First-principles data

ordered Mg0.2Hg0.8S0.8Se0.2 [R3m, No. 160], +0.8% (0001) biaxial strain by r2SCAN meta-GGA => strain energy E_s 0.962 meV per atom, mean in-plane stress σ_∥ (positive = tensile) 0.734 GPa
AlSb, +2% equibiaxial strain in (111), other strain components zero by PBEsol+SOC => strain energy E_s 9.045 meV per atom, mean in-plane stress σ_∥ (positive = tensile) 2.402 GPa
Cd3Zn2Se2Te3 [Imm2], -1% biaxial strain in the (010) plane by r2SCAN meta-GGA (remark: without LO-TO splitting) => highest Γ-point phonon frequency 197 cm-1
Ga4SeSTe4 [P1] by MACE-MPA-0 (machine-learned potential) => bulk modulus K 24 GPa
KNa2PO3S [Cm, No. 8] by r2SCAN meta-GGA (remark: doubtful) => hole effective mass m_h* harmonically averaged over directions 3.764 m₀
W2NiAl3 [R-3m] by OFR2 => calculated band gap 0.0 eV
Ca3ZnAl3Ga2 [P-62m, No. 189] by r2SCAN meta-GGA => ΔH_f -0.4 eV/atom
CrAg3Se4 [P-43m, No. 215] by r2SCAN meta-GGA => calculated band gap 0.0 eV
SrLaPd6Au4 [Immm, No. 71] by r²SCAN+SOC => mean atomic volume 19 Å³/atom
pyrite-type SiP2 [Pa-3, No. 205] by r²SCAN-L => mean atomic volume 16 Å³/atom [experiment: volume 15.28 Å³/atom (diffraction)]
LaY3O [P4/mmm, No. 123] by MACE-MPA-0 (machine-learned potential) => Voigt–Reuss–Hill shear modulus 38.08 GPa, aggregate Young's modulus Y (VRH) 94.19 GPa, largest normal-mode wavenumber at the simulation cell's Brillouin-zone center 295.0 cm-1, Poisson's ratio (Voigt–Reuss–Hill average) 0.237, longitudinal acoustic velocity (polycrystalline average) 4.525 km/s, polycrystalline shear wave velocity 2.658 km/s
Ba2ZnH6 [P-3m1, No. 164], +1.2% (0001) biaxial strain by DFT (PBEsol) => strain energy E_s 1.304 meV per atom, mean in-plane stress σ_∥ (positive = tensile) 1.339 GPa